Calculated properties

According to PBE, GeBi$_{2}$S$_{2}$Te$_{2}$ [I$\bar{4}$m2] has an atomic volume of 29 Å³ per atom. At the PBEsol level, Ni$_{2}$FeMn [Cmmm] ((100) plane strained biaxially by -1.2%) shows an atomic volume of 11 Å³ per atom. According to MACE-MPA-0 (machine-learned potential), BiRbTe$_{2}$ [P6$_{3}$/mmc] has a lowest q = 0 optical phonon frequency ν$_{opt}$ (minus sign if imaginary) of 18.55 1/cm. At the LDA level, ordered Mg$_{0.5}$Zn$_{0.5}$Te [Pmn2$_{1}$] (remark: doubtful: it includes the strain energy of another functional's geometry) shows an E$_{f}$ of -0.6 eV atom⁻¹. According to r2SCAN, PtNi$_{2}$Co$_{2}$Si$_{3}$ [Pm] has a net magnetization of 0.3 μB per atom. According to HSE06, Al$_{2}$GaInN$_{4}$ [P$\bar{4}$2m] has a theoretical minimum direct band gap of 3.151 eV. At the PBE level, Y-123 (Cu$_{3}$Ba$_{2}$YO$_{7}$) (remark: doubtful) shows an electronic density of states near the Fermi level (within about 0.4 eV) of 0.317 states/eV per atom. At the PBEsol level, SnCO$_{4}$ [Cc] ((001) plane strained biaxially by -1%) shows an a-axis lattice constant of 7.884 Å, a unit-cell parameter b of 4.855 Å, a lattice parameter c of 7.758 Å, a volumetric mass density of 4.587 g/cm³, a mean nearest-neighbour distance of 1.484 Å and a distance from carbon to the closest atom in its first coordination shell of 1.371 Å. At the PET-OMat-S (machine-learned potential) level, Hf2Zr2TiN5 [R-3m] (remark: without LO-TO splitting) shows a highest phonon wavenumber at q = 0 (without LO–TO splitting) of 536 1/cm. At the r2SCAN level, Te$_{3}$MoO$_{12}$ [P4] (fixed W$_{3}$MoO$_{12}$ cell) shows a m$_{e}$* of 0.70 m0. At the PET-OMat-S (machine-learned potential) level, AuAl$_{2}$ [Fm$\bar{3}$m] (fixed Al$_{2}$Cu cell) shows a K$_{0}$ of 182 GPa. At the PET-OMat-S (machine-learned potential) level, Ga$_{3}$PAsSb [P3m1] shows an atomic volume of 25 Å³ per atom. According to PBE, beta-PbCsI$_{3}$ (+2% biaxial strain in (001), no Poisson relaxation) has an orientationally averaged effective hole mass (harmonic average) of 0.238 m0, a strain energy of 3.620 meV/atom and an average in-plane stress (σ$_{xx}$ + σ$_{yy}$)/2 (tensile > 0) of 0.555 GPa. According to PBEsol, In$_{3}$ScC$_{3}$ [P$\bar{6}$m2] has an atomic volume of 17 Å³ per atom. According to LDA, Pt$_{3}$Se$_{2}$Te$_{4}$ [Cm] (remark: doubtful: it includes the strain energy of another functional's geometry) has an E$_{f}$ of -0.4 eV atom⁻¹. According to PBEsol, FePdAsCl [Pmm2] (on the lattice of FeNiAsCl) has an electronic density of states near the Fermi level (within about 0.2 eV) of 0.633 states/eV per atom, an average v$_{F}$ of 2.691 10⁵ m/s, a spin polarization around the Fermi energy of -28.61 % and a largest single-site spin moment (m$_{max}$) of 2.998 μ_B. According to LDA, CuSr$_{2}$O$_{4}$ [I4/mmm] (+3% [001] uniaxial strain) has an avg. transverse strain ε$_{T}$ of -0.685 %. According to MACE-MPA-0 (machine-learned potential), Mn$_{2}$LiO$_{3}$ [C2/c] (remark: not the ground state) has a Hill-averaged shear modulus G$_{H}$ of 50.23 GPa, a polycrystalline Young's modulus (Hill) of 132.1 GPa, a Hill-averaged Poisson ratio of 0.315, a longitudinal sound speed in the polycrystalline material of 6.537 km/s, a polycrystalline transverse sound velocity of 3.396 km/s and a Debye temperature (elastic) of 517.2 K. According to PBE, AlAsO$_{4}$ [I$\bar{4}$] (fixed AlPO$_{4}$ cell) has a lowest q = 0 optical phonon frequency ν$_{opt}$ (minus sign if imaginary) of 146.2 1/cm, an average ε$_{∞}$ of 2.488, a zero-frequency electronic refractive index (directional average) of 1.577 and an optical birefringence (extraordinary minus ordinary) of 0.006. Experiment gives unstrained AlAsO4 (trigonal, P3121) a refractive index of 1.596 (at 589.6 nm). At the PBE level, WP [P$\bar{6}$m2] shows a K$_{0}$ of 237 GPa. At the TPSS level, MnMgTe$_{2}$ [P$\bar{4}$m2] shows a largest single-site spin moment (m$_{max}$) of 4.236 μ_B. At the r2SCAN level, ordered Si$_{0.5}$Sn$_{0.5}$ [Imm2] shows an atomic volume of 27 Å³ per atom. According to LDA, CaBAs [C2/m] has an electronic density of states near the Fermi level (within about 0.2 eV) of 0.750 states/eV per atom. At the LDA level, CsCl-type AgSc shows an atomic volume of 19 Å³ per atom. Experimentally, AgSc (Pm-3m) has a volume of 19.86 Å³/atom (diffraction).